With vdW-DF, we obtain for a Ni-for-Co substitution (NiCo) in RuCo₂PtAl₄ (C2/m) (substitution level 1/8) a DOS within ~0.4 eV of E_F of 0.356 states/eV per atom. With HSE06, we obtain for Pt2CuAl (P4/mmm) a DOS within ~0.4 eV of E_F of 0.170 states/eV per atom. With PBEsol, we obtain for Ba₃Au₄Cu₂(001) (C2/m) (8.7 Å thick film) a workfunction of 3.0 eV. Calculations on BaZnO₂ (Pna2₁) with MACE-MPA-0+D3(BJ) (machine-learned potential) yield a volume per atom of 18 Å³ per atom. When BaZnO2 (P3121) is measured, the volume is 16.84 Å³/atom (diffraction). Calculations on ZrV3Mo2N6 (P3m1) with r2SCAN+SOC yield a DOS within ~0.4 eV of E_F of 0.516 states/eV per atom. Calculations on MoRh₃Zn₂(110) (P4/mmm) (8.0 Å thick film) with r2SCAN+rVV10 yield a surface energy γ of 2.5 J/m2. With r2SCAN+rVV10, we obtain for La substituting for Sc (next to 6 C) in ScAl2CNO (R-3m) (1 in 6) a calculated largest eigenvalue gap in the neighborhood of the Fermi level of 0.371 eV and a calculated HOMO-LUMO gap of 0.371 eV. Calculations on a slab model of the (010) surface of Ag₃MnF₇ (thickness ≈ 11 Å, indices referred to the ordered cell, Na substituted for the outermost Ag) with PBEsol yield a highest spin moment of any atom of 2.492 μ_B.